NbTi5C6 (P-3m1), +3% uniaxial strain along [0001], other dimensions held by PET-MAD-S 1.6 (machine-learned potential) (remark: without LO-TO splitting) → maximum zone-center phonon frequency (no LO-TO splitting) 684 1/cm
CsIrTe2 (R-3m), +0.75% [0001] uniaxial strain by r²SCAN (remark: without LO-TO splitting) → maximum zone-center phonon frequency (no LO-TO splitting) 172 1/cm
Cu2GaAlTe4 (I-4) by DD-RSH-CAM+SOC → calculated bandgap energy 1.50 eV [observed: Cu2GaAlTe4 (alloy, I-42d): band gap 1.45 eV (nanostructure)]
Cd5ZnSe2Te4 (P3m1) by PBEsol → modulus of rigidity (Hill average) 15.60 GPa, Young's modulus E in the Hill approximation 41.99 GPa, elastic modulus C11 69.78 GPa, elastic modulus C12 34.14 GPa, elastic modulus C13 31.21 GPa
Hf2MoAl3 (R-3m) by PET-OMat-S (machine-learned potential) (remark: without LO-TO splitting) → maximum zone-center phonon frequency (no LO-TO splitting) 468 1/cm
InGaSSe (P3m1), (0001)-plane biaxial strain: +0.75% by HSE06+D3(BJ) → calculated bandgap energy 1.25 eV
SrCaS2 (R-3m), +2% biaxial strain in the (10-10) plane by LDA → calculated bandgap energy 2.18 eV
full-Heusler MnCo2Sn, sheared by +1.12% between the [110] and [001] axes by mBEEF → electronic DOS in a window of about ±0.2 eV centered on the Fermi energy 0.529 states/eV per atom, average band velocity magnitude at EF 4.232 10⁵ m/s, spin polarization around the Fermi energy 0.36 %, maximum local spin moment 3.525 μB [observed: unstrained MnCo2Sn (L2_1, Fm-3m): ordered moment 3.6 μB (for Mn)]
Ti3Ir2AgGaAl2 (Amm2) by r²SCAN → cell volume per atom 15.4 A^3/atom
Rb5AuI4 (I4/mmm) by HISS → calculated bandgap energy 3.55 eV
Sr2PdCu (R3m), -3% biaxial strain in the (11-20) plane, other dimensions held by PBEsol → electronic DOS in a window of about ±0.2 eV centered on the Fermi energy 0.638 states/eV per atom, average band velocity magnitude at EF 4.578 10⁵ m/s, energy difference ΔE with respect to the unstrained lattice 11.04 meV/atom, ⟨σ∥⟩ (tension positive) -2.014 GPa
PdPt3Ag (C2/c) by PET-OMat-S (machine-learned potential) → modulus of rigidity (Hill average) 45.07 GPa, Young's modulus E in the Hill approximation 125.3 GPa, polycrystalline Poisson's ratio ν (Hill average) 0.390, longitudinal acoustic velocity (polycrystalline average) 3.864 km/s, isotropic aggregate VS 1.640 km/s, Debye characteristic temperature from elastic data 219.8 K
Sr2Pd2Mn2SiGe3 (C2) by PET-OMat-S (machine-learned potential) → modulus of rigidity (Hill average) 48.38 GPa, Young's modulus E in the Hill approximation 122.5 GPa, highest phonon frequency at q = 0 for the cell used in the calculation 350.6 1/cm, mixing energy relative to SrPdMnGe2 and SrPdMnSi2 in the I-4m2 structure 0.257 meV/atom, polycrystalline Poisson's ratio ν (Hill average) 0.266, longitudinal acoustic velocity (polycrystalline average) 4.801 km/s
B2Al2NAs2P (P1) by RPA@r²SCAN → ΔHf -0.38 eV/atom
β-AuSe, +1.5% [001] uniaxial strain by HISS+SOC (remark: doubtful) → calculated bandgap energy 0.43 eV [observed: unstrained AuSe (β, C2/m): band gap 0.7 eV (bulk)]
CsBaGaCl6 (P312) by r²SCAN+SOC (remark: doubtful) → harmonic average of the effective mass of holes over crystal directions 7.678 m_e
Ba4GeP (P4/mmm), +1.8% shear strain between [110] and [001] by HISS → calculated bandgap energy 0.00 eV
V3MoS5Se3 (P3m1) by HSE06+D3(BJ) → electronic DOS in a window of about ±0.4 eV centered on the Fermi energy 0.076 states/eV per atom, spin polarization around the Fermi energy -46.83 %, maximum local spin moment 1.048 μB
TaNi5 (Cmmm), (001)-plane biaxial strain: -2.25% by PET-OMat-S (machine-learned potential) (remark: without LO-TO splitting) → maximum zone-center phonon frequency (no LO-TO splitting) 282 1/cm
Ca2SnS3 (Immm) by r²SCAN → unit cell dimension a 4.057 Å, b-axis lattice constant 5.746 Å, unit cell dimension c 12.26 Å, calculated density 3.428 g cm⁻³, average nearest-neighbor distance 2.852 Å, avg. distance from S to its 6 NNs 2.878 Å
ordered GaSe0.75S1.25 (P1), +2.4% (001) biaxial strain, out-of-plane dimension fixed by r²SCAN → calculated lowest direct bandgap 1.234 eV
ZrTi3N4O2 (Cm) by PBEsol → bulk modulus K 183 GPa
CsCdTlCl6 (P312) by PBEsol → bulk modulus K 15 GPa
Sc3Ni2Zn (P4/mmm), -2.4% biaxial strain in the (100) plane by r²SCAN-L → electronic DOS in a window of about ±0.2 eV centered on the Fermi energy 0.638 states/eV per atom, energy difference ΔE with respect to the unstrained lattice 10.26 meV/atom, ⟨σ∥⟩ (tension positive) -3.528 GPa